Calculated properties

[MACE-MPA-0 (machine-learned potential)] In3As2Sb (No. 156): volume = 31.9 Å³/atom
[GGA-PBEsol] CuAl2-type Zr2Ni, +1.5% biaxial strain in the (100) plane: density of states within about 0.2 eV of the Fermi level = 1.028 states/eV per atom, energy relative to the unstrained cell = 3.045 meV/atom, mean in-plane stress, positive in tension = 1.817 GPa
[PBE+rVV10L] simple cubic bismuth (No. 221): bulk modulus = 50 GPa; vs measured: Bi (R-3m): bulk modulus 31.5 GPa (300 K)
[PET-OMat-S (machine-learned potential)] L10 PdZn (P4/mmm): volume = 14.5 Å³/atom; vs measured: volume 14.06 Å³/atom (diffraction)
[GGA-PBEsol] Li8HfO6 (No. 148): hole mass (harmonic mean over directions) = 1.205 m_e
[GGA-PBE] ordered Hf0.25Zr0.75N (No. 12), -2% uniaxial strain along [100]: calculated band gap = 0.00 eV
[SCAN] BaAlSiH (No. 156): lowest optical phonon at the zone centre (negative if imaginary) = 141.6 cm⁻¹
[GGA-PBEsol] GeTi5C5Sn (Cm): energy of formation = -0.22 eV/atom
[PET-OMat-S (machine-learned potential)] GaAsP2Se6 (P21): volume = 27.7 Å³/atom
[PET-MAD-S 1.6 (machine-learned potential)] ordered In0.5Al0.5N (No. 156), +1% uniaxial strain along [0001]: volume = 13.0 Å³/atom
[GW (G0W0 from PBE)] Cd2SeTe (R3m): calculated band gap = 0.86 eV
[GGA-PBE] CrCdSTe (No. 156), on the lattice of CrMnSTe: net moment = 0.61 μB/atom
[HSE06@PBE] Al6Se5S, sheet: calculated band gap = 2.75 eV
[HSE06@PBE] SnSSe, nanosheet, -0.75% uniaxial strain in its plane, at right angles to a shortest lattice vector: calculated band gap = 1.55 eV
[MACE-MPA-0+D3(BJ) (machine-learned potential)] 2H-tungsten diselenide (No. 194), at 3 GPa: volume = 19.7 Å³/atom; vs measured: WSe2 (P63/mmc) at ambient pressure: volume 20.26 Å³/atom (diffraction)
[PET-MAD-S 1.6+D3(BJ) (machine-learned potential)] α-PtO2 (P-3m1), +3.6% biaxial strain in the (0001) plane: volume = 11.6 Å³/atom